Calculations on NaTaSiO5 (space group C2/c) with HSE06+D3 yield a formation energy of -2.85 eV/atom. With HSEsol, we obtain for NbRhGe (space group F-43m) a calculated band gap of 1.31 eV. Calculations on Ti3B4C (space group P63/mmc) with r²SCAN yield a volume of 8.9 Å³/atom. With r²SCAN, we obtain for rosiaite-type calcium metaantimonate (temperature: 300) a lattice thermal conductivity in its best direction at 300 K by the Boltzmann equation in r2SCAN of 16.67 W/(m K), a mean lattice thermal conductivity with one isotope of each element at 300 K by the Boltzmann equation in r2SCAN of 13.31 W/(m K), a share of the heat-carrying phonons' scattering that is by four-phonon collisions at 300 K by the Boltzmann equation in r2SCAN of 3.9 %, a free path beyond which half of the heat is carried at 300 K by the Boltzmann equation in r2SCAN of 45.3 nm, a lattice thermal conductivity along a at 300 K by the Boltzmann equation in r2SCAN of 16.67 W/(m K) and a lattice thermal conductivity along b at 300 K by the Boltzmann equation in r2SCAN of 16.67 W/(m K). Calculations on TiV3O8 (space group P1) with r²SCAN+U yield a free path beyond which half of the heat is carried at 300 K by the Boltzmann equation in r2SCAN+U of 37.8 nm and a share of the heat-carrying phonons' scattering that is by four-phonon collisions at 300 K by the Boltzmann equation in r2SCAN+U of 3.9 %. Calculations on B1 magnesium telluride (element: Te) with r²SCAN+rVV10, harmonic yield a lowest optical phonon at Γ (negative if imaginary) by r2SCAN of 152 cm⁻¹, a highest phonon at Γ without the LO shift by r2SCAN of 152 cm⁻¹, a lowest phonon among the waves that double the cell (negative if imaginary) by r2SCAN of 51 cm⁻¹, a most imaginary phonon (negative, or 0 if there is none) by r2SCAN of 0 cm⁻¹, a top of the phonon spectrum by r2SCAN of 286 cm⁻¹ and a mean phonon frequency by r2SCAN of 132 cm⁻¹. Measurements on MgTe (phase not stated) find a zone-centre TO phonon of 235 cm⁻¹ (300 K, Raman spectroscopy). With full matrix elements in PBEsol, on HSE06's bands, we obtain for LiTaCoGa (space group F-43m) (carriers: electrons) an electron mobility from full matrix elements of 22 cm²/(V s). Calculations on GaH2P3O10·2H2O (space group P2/c) with HSE06+D3 yield a volume of 10.3 Å³/atom. Calculations on the (010) facet of ScRh3Ga2 (space group Cmmm) with r²SCAN yield a work function of 4.76 eV. Calculations on boron oxide (space group Aea2) with HSE yield a volume of 7.3 Å³/atom. In experiments on B2O3 (P3121), the volume is 9.05 Å³/atom (diffraction). With an index that was given by hand, we obtain for orthorhombic zinc tantalate (gap: HSE06, wavelength: 193, period: 100, width: 30, height: 150) (remark: with an index that was given by hand) a wire-grid extinction ratio at 193 nm of 50.5 dB, a wire-grid transmittance at 193 nm of 28 %, a film's refractive index n at 193 nm of 2.20 and a film's extinction coefficient k at 193 nm of 1.20. Calculations on gallium niobate (space group I4_1md) with GGA-PBEsol yield a bulk modulus of 212 GPa. With r²SCAN, we obtain for Mg2HgTe3 (space group P6_1) a bulk modulus of 38 GPa. With r²SCAN+rVV10, we obtain for Tl6Ti2O6S (space group P2_1/m) a bulk modulus of 22 GPa. Calculations on LiMgMn2GeAs (space group P4mm) (double counting: following, bands: r2scan, kelvin: 600, wavelength: 5000) with r²SCAN+DMFT at 600 K with no U on the anions, paramagnetic, from the conductivity under 0.5 eV yield a plasma energy of the conductivity under 0.5 eV by DMFT of 1.69 eV. With r²SCAN+rVV10, we obtain for the (010) facet of Be2TeSe (space group Pna2_1) a surface energy of 0.57 J/m2.